Computed values

1. Nb2MoS5Se (Cm, No. 8): r2SCAN+D3(BJ) atomic volume 19.2 Å³/atom
2. ordered Sn0.75Si0.25O2 (P3m1, No. 156): DFT-PBEsol atomic volume 25.3 Å³/atom
3. LaYAl2O6 (Imm2, No. 44): DFT-r2SCAN atomic volume 10.5 Å³/atom
4. Sc5GeSe2S3 (C2/m): DFT-r2SCAN atomic volume 20.7 Å³/atom
5. CuHg2GaSe4 (Fmm2, No. 42): PET-OMat-S (machine-learned potential) atomic volume 26.4 Å³/atom
6. ZnCd2Te3 (Cmc21): DFT-PBEsol atomic volume 31.7 Å³/atom
7. MgZn3Se2S2 (Cmm2): DFT-PBEsol atomic volume 21.6 Å³/atom
8. LiFeSi2O6 pyroxene (C2/c, No. 15): DFT-HSE06 (remark: not the ground state) atomic volume 10.5 Å³/atom; vs expt.: volume 10.39 Å³/atom (diffraction)